First-principles data

## NaMg3N (P63/mmc)
PBEsol results
phonon-limited resistivity at 300 K along the best direction: 27.19 μΩ cm
ratio of the highest to the lowest resistivity by direction: 1.97
phonon-limited resistivity at 77 K by Ziman's formula: 6.11 μΩ cm
rise of the phonon-limited resistivity with temperature at 300 K: 0.38 % per K
Drude lifetime of the electrons at 300 K: 10.9 fs
plasma energy in PBEsol: 3.33 eV

## SrBeF4 (P21/c), temperature: 300
PBEsol results
lattice thermal conductivity in its best direction at 300 K by the Boltzmann equation in PBEsol: 1.60 W/(m K)
mean lattice thermal conductivity with one isotope of each element at 300 K by the Boltzmann equation in PBEsol: 1.45 W/(m K)
share of the heat-carrying phonons' scattering that is by four-phonon collisions at 300 K by the Boltzmann equation in PBEsol: 16 %
free path beyond which half of the heat is carried at 300 K by the Boltzmann equation in PBEsol: 9.3 nm

## Ca3Y2Sc3Al4 (P4/mmm)
r2SCAN results
volume: 26 Å³ per atom

## MnCoGa2 (I4/mmm)
r2SCAN results
calculated band gap: 0.0 eV

## Sr2Cu3O5 (Immm)
r2SCAN, from the optical spectrum results
plasma energy of the free electrons: 3.30 eV

## WP (I41md)
linear response in PBEsol results
electron-phonon coupling λ: 0.62
measured: WP (Pnma): electron–phonon coupling constant 0.453 (single crystal, by McMillan's formula, McMillan formula)

## RbIBr2 (C2/m)
HSE06 results
calculated least direct gap: 2.84 eV
calculated band gap with spin-orbit coupling: 2.60 eV

## CaO2 (I4/mmm)
HSE06 results
volume: 12 Å³ per atom

## Sn4TeBr6 (Cm)
r2SCAN+rVV10 results
volume: 31 Å³ per atom

## Bi2WO6 (I-42m)
the Bethe-Salpeter equation (on r2SCAN's bands) results
binding energy of the lowest singlet exciton by the Bethe-Salpeter equation: 0.428 eV
height of the first bright exciton above the lowest singlet: 0.000 meV
total oscillator strength of the first bright exciton: 0.20 per nm³
height of the lowest singlet exciton above the lowest triplet: 200.6 meV

## Ba2SmTaO6 (R-3)
r2SCAN results
density: 7.48 g/cm³
energy above competing phases: -61 meV/atom

## CaIrSn2 (Cmcm)
linear response in PBEsol results
electron-phonon coupling λ: 0.30

## RuRhAs2 (P21/m)
r2SCAN with the coupling to phonons results
Sommerfeld coefficient γ in r2SCAN: 2.94 mJ/(mol K²)

## CsNaF2 (Fm-3m)
r2SCAN+rVV10 results
volume: 18 Å³ per atom

## ZrN (P4/nmm)
derived from VASP (r2SCAN) and from harmonic phonons (PBEsol) results
harmonic heat capacity per volume at 298 K by PBEsol: 3.02 MJ/(m³·K)

## Y2MoO6 (I41/acd)
a calculation of effective masses (r2SCAN on HSE06's structure, without spin-orbit coupling) results
holes' distance to the next band at their edge: 0.00 eV
electrons' least distance to the next band, among the states near their edge: 0.00 eV
holes' least distance to the next band, among the states near their edge: 0.00 eV
distance from the electrons' edge to the other spin's: 0.00 eV
distance from the holes' edge to the other spin's: 0.00 eV